cubic Ba2O6ScW (space group Fm-3m, No. 225) by GGA-PBE -> enthalpy of formation -2.88 eV/atom
orthorhombic Fe2LaSi3 (space group Cmcm, No. 63) by r²SCAN -> enthalpy of formation -0.46 eV/atom
Zn2BeF6 (space group P-31m) by r2SCAN+rVV10 -> G 51 GPa, Young modulus 136 GPa
Cs2PdI2Br4 (space group I4/mmm) by r2SCAN+rVV10 -> enthalpy of formation -1.11 eV/atom
monoclinic CrCs2MnS4 (space group C2, No. 5) by r2SCAN+rVV10 -> maximum magnetic moment on an individual atom 3.90 μB, net magnetization 0.00 T, energy of the lowest non-ferromagnetic order relative to the ferromagnetic state -79 meV per magnetic atom
monoclinic AlCuS2 (space group P21/c, No. 14) by r²SCAN -> average volume per atom 17.2 Å³/atom [measured: AlCuS2 (I-42d): volume = 18.38 Å³/atom (diffraction)]
trigonal BaO8P2Zn2 (space group P321, No. 150) by r²SCAN -> computed minimum direct band gap 4.94 eV
monoclinic NaNiO2 (space group P2/c, No. 13) by r²SCAN -> maximum magnetic moment on an individual atom 1.61 μB, net magnetization 0.00 T, energy of the lowest non-ferromagnetic order relative to the ferromagnetic state -4 meV per magnetic atom [measured: NaNiO2 (monoclinic Jahn-Teller distorted layered structure, C2/m): ordered moment = 1 μB (powder, for Ni, neutron diffraction)]
trigonal C2Cl2Cr2Ti (space group P-3m1, No. 164) by r2SCAN+rVV10 -> D_calc 4.28 g/cm³, energy relative to competing phases 18 meV/atom, cohesive energy 5.25 eV/atom
tetragonal CsNbO3 (space group P4mm, No. 99) by r²SCAN -> enthalpy of formation -2.68 eV/atom
tetragonal CmW4C4 (space group I4/m, No. 87) by r²SCAN -> B_0 229 GPa
rhombohedral BiLi5MgSn (space group R3m, No. 160) by HSE -> computed VBM–CBM gap 0.22 eV
tetragonal BaI4Rb2 (space group I-42d, No. 122) by HSE -> computed minimum direct band gap 4.86 eV
cubic CoFeGeMn (space group F-43m, No. 216) by GGA-PBE -> enthalpy of formation -0.15 eV/atom
tetragonal Al4Pt2SnSr (space group P4mm, No. 99) by GGA-PBE -> average volume per atom 20.6 Å³/atom
YbCu3Mn4O12 (space group Im-3) by r²SCAN -> computed VBM–CBM gap 0.00 eV